compound, symmetry, theory, remark, ΔHf [eV/atom], lab value
rhombohedral Ag₄AsBr, "R3̄m, #166", PBE+D3, doubtful: it includes the strain energy of another functional's geometry, 0.1, -
orthorhombic In₃AlP₃Sb, "Amm2, #38", PET-OMat-S (machine-learned potential), -, 0.0, -
tetragonal HoFe₂Sn₂, "I4/mmm, #139", PBEsol, -, -0.1, -
hexagonal RbO, "P6₃/mmc, #194", LDA, -, -1.2, Rb2O2 (Immm): formation enthalpy = -472 kJ/mol (298 K)
trigonal CsAu₃S₂, "P3̄m1, #164", MACE-MPA-0 (machine-learned potential), -, -0.5, -
RbTlTe2, P63/mmc, PBEsol, -, -0.4, -
trigonal GaBiO₄, "P3₁21, #152", PBE, -, -1.0, -
rhombohedral Mg₂TiSnO₆, "R3, #146", PBEsol, -, -2.6, -
rhombohedral ordered Ga₁.₅Al₀.₅O₃, "R3, #146", PBE, doubtful: it includes the strain energy of another functional's geometry, -2.1, -
hexagonal MnZnO₂, "P6̄m2, #187", LDA, not the ground state, -1.3, -
rutile GeO2, P42/mnm, r2SCAN, -, -1.9, "formation enthalpy = -580.1 kJ/mol, or -2.004 eV/atom (298.15 K)"
hexagonal Ca₂Mn₃Ni₉As₇, "P6̄, #174", PBE, -, -0.5, -
4H-SiC, -, rev-vdW-DF2, -, -0.3, "formation enthalpy = -66.6 kJ/mol, or -0.345 eV/atom (4H)"
tetragonal VWO₅, "I4mm, #107", PBE, doubtful: it includes the strain energy of another functional's geometry, -2.1, -
TaMo3S6Se2, Imm2, r²SCAN+D3(BJ), doubtful: it includes the strain energy of another functional's geometry, -1.0, -
orthorhombic Ti₃CN₂, "Immm, #71", MACE-MPA-0 (machine-learned potential), -, -1.5, -
CdCuO2, P3m1, RPBE, doubtful: it includes the strain energy of another functional's geometry, -0.5, -
CaHCl, P63/mmc, PBE, -, -1.4, "CaHCl (P4/nmm): formation enthalpy = -504.2 kJ/mol, or -1.742 eV per atom (at 298 K)"
trigonal SnC, "P3m1, #156", r²SCAN+rVV10, -, 0.7, -
monoclinic Ta₂RuCN₂, "Cm, #8", PBE, -, -0.4, -
Li2MnN2, P-3m1, PW91, -, -0.7, -
trigonal In₃PAs₂, "P3m1, #156", AM05, doubtful: it includes the strain energy of another functional's geometry, -0.2, -
orthorhombic HfCoSi₄, "Amm2, #38", PBEsol, doubtful: it includes the strain energy of another functional's geometry, -0.4, -
tetragonal ordered Ge₀.₅Si₂.₅N₄, "I4̄, #82", PW91, -, -0.9, -
orthorhombic Pd₃CuSn₂, "Immm, #71", PET-OMAD-S (machine-learned potential), -, -0.4, -
rhombohedral BiAl₃O₆, "R3, #146", revPBE, doubtful: it includes the strain energy of another functional's geometry, -2.3, -
rhombohedral RbKO₈Br₂, "R3m, #160", MACE-MPA-0 (machine-learned potential), doubtful: it includes the strain energy of another functional's geometry, -0.5, -
Co3NiCu3Hg, P-6m2, PBE, doubtful: it includes the strain energy of another functional's geometry, 0.3, -
monoclinic HfTa₃Si₂Ge₂, "Pm, #6", r2SCAN, -, -0.3, -
triclinic ordered PtS₀.₅Se₁.₅, "P1̄, #2", PET-MAD-S 1.6 (machine-learned potential), doubtful: it includes the strain energy of another functional's geometry, -0.4, -
cubic Li₂CaSi, "Pm3̄m, #221", MACE-MPA-0 (machine-learned potential), -, -0.1, -
trigonal ScYO₃, "P3m1, #156", MS2, -, -3.7, -